We ran GW (G0W0@r²SCAN) on 3R-RhCuO2 and found that its calculated band gap is 1.81 eV. When it is measured, the optical gap is 1.9 eV (roughly, at an unstated temperature, by diffuse reflectance, on a powder). We ran G0W0@PBE on chalcopyrite copper thiogallate (on the r2SCAN structure) and found that its calculated band gap is 2.08 eV. As measured, it has a band gap of 2.4 eV (chalcopyrite, direct). When MgAg2SiS4 [I-42m] is calculated with GW (G0W0@r²SCAN), the calculated band gap is 3.09 eV. When ZrCuCsS3 [Cmcm] (on the r2SCAN structure) is calculated with G0W0@PBE, the calculated band gap is 1.76 eV. Experiment gives it a band gap of 1.42 eV (diffuse reflectance).